Computed values

According to WC, TaNbO5 [I4mm] (remark: doubtful) has a mean electron mass of 0.38 m_e.
At the AM05 level, NiCuZn2 [Pmmm] ((010)-plane biaxial strain: +2.4%) shows a volume of 12 Å³/atom.
At the PET-OMat-S (machine-learned potential) level, Sc7InN8 [R-3m] shows a volume of 12 Å³/atom.
According to Stillinger-Weber (force field), Zn4SSeTe2 [P3m1] has an elastic constant C44 of 27.25 GPa, a Poisson's ratio (Hill average) of 0.325, a longitudinal speed of sound in a polycrystal of 5.009 km/s, a transverse speed of sound in a polycrystal of 2.553 km/s and an elastic Debye temperature of 291.6 K.
At the PBEsol level, FeNbSe4 [P2/m] (at 3 gigapascals) shows a calculated band gap of 0.0 eV.
According to r2SCAN, In3GaS6 [R3] ((0001)-plane biaxial strain: +1.5%) has a hole mass (harmonic mean over directions) of 0.731 m_e, an energy relative to the unstrained cell of 5.214 meV/atom and a mean in-plane stress, positive in tension of 2.527 GPa.
According to PBE+D3, BaSrCd4Si4 [Cm] ((001) plane strained biaxially by +3%, remaining dimensions unchanged) (remark: doubtful) has a density of states within about 0.2 eV of the Fermi level of 0.311 states/eV per atom.
According to AM05, Li2FeCoO4 [P2/m] has a calculated band gap of 0.0 eV.
According to PBEsol, KYAg8 [C2/m] has a density of states within about 0.2 eV of the Fermi level of 0.329 states/eV per atom.
According to PW91, SrCaCd4Bi4 [P2/m] (remark: doubtful) has a density of states within about 0.2 eV of the Fermi level of 0.046 states/eV per atom.
In the lab, Ni0.5Pt0.5 (alloy, Fm-3m) shows an ordered moment of 0.28 μB (for Ni, magnetic diffuse neutron scattering). According to PBE, L10 NiPt [P4/mmm] has a density of states within about 0.2 eV of the Fermi level of 1.470 states/eV per atom, a mean Fermi velocity of 3.177 10⁵ m/s, a spin polarisation near the Fermi level of -43.28 % and a largest spin moment on one atom of 0.687 μB.
According to PBE, platinous sulfide [P42/mmc] ((001)-plane biaxial strain: -0.75%) has an energy relative to the unstrained cell of 1.082 meV/atom and a mean in-plane stress, positive in tension of -1.164 GPa.
According to HSE06, a freestanding sheet of HfVTe4 has a calculated band gap of 0.0 eV.
At the PBE+U level, Ca5V2BiO10 [P1] shows an energy of formation of -2.9 eV/atom.
At the PBEsol level, Sr2BiNbO6 [P4/mmm] shows a density of 6.219 g/cm³, a mean distance to the nearest neighbour of 2.206 Å, a lattice constant a of 5.983 Å, a lattice constant c of 4.275 Å and a mean distance from the Bi site to its 6 nearest neighbours of 2.244 Å.
At the r2SCAN level, Li3V3ZnO8 [C2/m] shows a net moment of 0.1 μB/atom.
At the r2SCAN level, Mg2Cd3Te5 [R3m] (+1% uniaxial strain along [0001]) shows a lattice constant a of 4.601 Å, a lattice constant c of 56.91 Å, a density of 4.888 g/cm³, a mean distance to the nearest neighbour of 2.819 Å, a shortest distance from Cd to its first shell of neighbours of 2.836 Å and a longest distance from Cd to its first shell of neighbours of 2.853 Å.
In experiments on CdTe (F-43m), the volume is 34.01 Å³/atom (diffraction). According to PBEsol, zinc-blende CdTe [F-43m] has a volume of 34 Å³/atom.
According to PBE, a sheet of AuGaSeTe has a density of states within about 0.2 eV of the Fermi level of 0.647 states/eV per atom.
Measurements on unstrained Ta2O5 (Pmmm) find a volume of 12.73 Å³/atom (diffraction). According to SevenNet-0 (machine-learned potential), tantalum(V) oxide [Cmmm] (uniaxially strained by +1.5% along [100]) has a volume of 14 Å³/atom.
At the GW (G0W0 from PBE) level, InBN2 [R3m] shows a calculated smallest direct gap of 1.622 eV.
According to r2SCAN, AuCu3-type ScIn3 [Pm-3m] (-1.5% biaxial strain in the (111) plane, other dimensions held) has a mean distance to the nearest neighbour of 3.132 Å, a shortest distance from In to its first shell of neighbours of 3.132 Å and a longest distance from In to its first shell of neighbours of 3.164 Å.
At the rigid-ion Morse (force field) level, Ba2ZrSnO6 [P4/mmm] (-0.5% biaxial strain in the (001) plane) shows a volume of 14 Å³/atom.
At the LDA level, HfW3Mo2N6 [C2/m] (at 2 gigapascals) shows a volume of 10 Å³/atom.
At the r2SCAN level, HfTa2Nb2N5 [I4mm] ((001)-plane biaxial strain: +1.5%) (remark: doubtful) shows a density of states within about 0.2 eV of the Fermi level of 0.365 states/eV per atom.
At the PBE level, GaAlN2 [Cm] shows a calculated band gap of 2.7 eV.
At the PBEsol level, Au3Cu4 [Imm2] ((001)-plane biaxial strain: +1%) shows a volume of 14 Å³/atom.
According to r2SCAN, B3PAs2 [Imm2] ((100)-plane biaxial strain: +0.8%) has a calculated smallest direct gap of 2.077 eV.
At the r2SCAN level, a freestanding sheet of NbSSe (strained +1.5% along both in-plane axes) shows a density of states within about 0.2 eV of the Fermi level of 0.974 states/eV per atom, an energy relative to the unstrained cell of 6.701 meV/atom and a mean in-plane stress, positive in tension of 1.976 N/m.
At the LDA level, NiHg4 [Im-3m] shows a density of states within about 0.2 eV of the Fermi level of 0.260 states/eV per atom.
At the PBE level, Zr6Fe7Al16 [Fm-3m] shows a lattice constant a of 12.11 Å.
At the PBEsol level, palladium diphosphide [C2/c] ((001)-plane biaxial strain: +0.5%) (remark: without LO-TO splitting) shows a top optical phonon of 456 cm-1.